Crystal  Space group  System  expt.  Theory  Remark  Result
TaAg3Zn2  P4/mmm  -  -  r²SCAN  -  phonon contribution to the basal-plane electrical resistivity at 300 K 9.243 micro-ohm cm; phonon resistivity ρph parallel to c at T = 300 K 19.29 micro-ohm cm; λ 0.416; electron mean free path λ (300 K) 10.06 nm
Ti₆GaC  R3̄  -  -  r²SCAN  doubtful  phonon contribution to the basal-plane electrical resistivity at 300 K 147.9 micro-ohm cm; phonon resistivity ρph parallel to c at T = 300 K 79.30 micro-ohm cm; λ 0.526; electron mean free path λ (300 K) 1.980 nm
TaNbGe  I4mm  on the lattice of TaNbSn  -  r²SCAN  -  phonon contribution to the basal-plane electrical resistivity at 300 K 40.74 micro-ohm cm; phonon resistivity ρph parallel to c at T = 300 K 27.45 micro-ohm cm; λ 0.486; electron mean free path λ (300 K) 4.974 nm
Ti₅CuAl₄  P4/mmm  -  -  r²SCAN  -  phonon contribution to the basal-plane electrical resistivity at 300 K 19.29 micro-ohm cm; phonon resistivity ρph parallel to c at T = 300 K 49.61 micro-ohm cm; λ 0.329; electron mean free path λ (300 K) 5.418 nm
LaCu₂AsP  I4mm  -  -  r²SCAN  -  phonon contribution to the basal-plane electrical resistivity at 300 K 43.77 micro-ohm cm; phonon resistivity ρph parallel to c at T = 300 K 23.71 micro-ohm cm; λ 0.495; electron mean free path λ (300 K) 5.512 nm
Ir₂ZnGe  P4/mmm  -  -  r²SCAN  -  phonon contribution to the basal-plane electrical resistivity at 300 K 12.26 micro-ohm cm; phonon resistivity ρph parallel to c at T = 300 K 15.05 micro-ohm cm; λ 0.231; electron mean free path λ (300 K) 17.78 nm
ZrHf3Al2C2  P3m1  -  -  r²SCAN  -  phonon contribution to the basal-plane electrical resistivity at 300 K 12.96 micro-ohm cm; phonon resistivity ρph parallel to c at T = 300 K 55.24 micro-ohm cm; λ 0.251; electron mean free path λ (300 K) 10.50 nm
BaMgZn  P4/nmm  keeping the BaMgAu lattice  -  r²SCAN  -  phonon contribution to the basal-plane electrical resistivity at 300 K 22.86 micro-ohm cm; λ 0.484; electron mean free path λ (300 K) 6.079 nm
InMg  P4/mmm  -  -  GGA-PBEsol  -  phonon contribution to the basal-plane electrical resistivity at 300 K 5.009 micro-ohm cm; phonon resistivity ρph parallel to c at T = 300 K 6.046 micro-ohm cm; λ 0.492; electron mean free path λ (300 K) 15.07 nm
SrRuSi₃  I4mm  keeping the SrRuGe₃ lattice  -  GGA-PBEsol  -  phonon contribution to the basal-plane electrical resistivity at 300 K 61.62 micro-ohm cm; phonon resistivity ρph parallel to c at T = 300 K 78.56 micro-ohm cm; λ 0.915; electron mean free path λ (300 K) 2.691 nm
IrPd₃Al₄  P4/mmm  -  -  r²SCAN  -  phonon contribution to the basal-plane electrical resistivity at 300 K 10.90 micro-ohm cm; phonon resistivity ρph parallel to c at T = 300 K 11.66 micro-ohm cm; λ 0.425; electron mean free path λ (300 K) 14.13 nm
Lu4SnN2S  P-6m2  -  -  r²SCAN  -  phonon contribution to the basal-plane electrical resistivity at 300 K 19.45 micro-ohm cm; phonon resistivity ρph parallel to c at T = 300 K 294.8 micro-ohm cm; λ 0.313; electron mean free path λ (300 K) 7.607 nm
Ti₃W₂Ru  P4/mmm  -  -  r²SCAN  -  phonon contribution to the basal-plane electrical resistivity at 300 K 22.35 micro-ohm cm; phonon resistivity ρph parallel to c at T = 300 K 41.50 micro-ohm cm; λ 1.030; electron mean free path λ (300 K) 2.953 nm
AlB2-type yttrium diboride  -  -  resistivity 39 μΩ cm (single crystal, in the basal plane, 293 K), resistivity 39 μΩ cm (300 K)  GGA-PBEsol  -  phonon contribution to the basal-plane electrical resistivity at 300 K 11.96 micro-ohm cm; phonon resistivity ρph parallel to c at T = 300 K 14.41 micro-ohm cm; λ 0.375; electron mean free path λ (300 K) 10.19 nm
HfTi₅N₆  P4/mmm  -  -  r²SCAN  -  phonon contribution to the basal-plane electrical resistivity at 300 K 20.36 micro-ohm cm; phonon resistivity ρph parallel to c at T = 300 K 77.99 micro-ohm cm; λ 0.740; electron mean free path λ (300 K) 3.230 nm
Hf₃CN₂  P3̄m1  -  -  r²SCAN  -  phonon contribution to the basal-plane electrical resistivity at 300 K 13.91 micro-ohm cm; phonon resistivity ρph parallel to c at T = 300 K 14.59 micro-ohm cm; λ 0.654; electron mean free path λ (300 K) 6.524 nm